Computed values

According to r²SCAN, intermetallic RhZn3 in I4/mmm has a formation energy per atom of -0.36 eV/atom.

At the r²SCAN level, calcium yttrium sulfide (CaY6S8) in Fm-3m shows a formation energy per atom of -2.36 eV/atom.

According to r²SCAN, LiAlO2 (lithium aluminium oxide) in Pna21 has a formation energy per atom of -2.96 eV/atom. Experiment gives LiAlO2 (P41212) a formation enthalpy of -1190 kJ/mol, or -3.08 eV/atom (298 K, Kubaschewski's thermochemical tables).

At the r²SCAN level, half-Heusler PtMgSb shows a formation energy per atom of -0.79 eV/atom.

According to r²SCAN, CaCu3Ru4O12 in Im-3 has a formation energy per atom of -1.28 eV/atom.

According to r2SCAN+rVV10, zirconium niobium telluride (Zr4NbTe4) in I4/m has a formation energy per atom of -0.94 eV/atom.

At the r2SCAN+rVV10 level, ordered MgSe0.5S0.5 in R-3m shows a formation energy per atom of -1.57 eV/atom.

According to r²SCAN, cesium yttrium copper selenide (CsY2CuSe4) in Cmcm has a formation energy per atom of -1.75 eV/atom.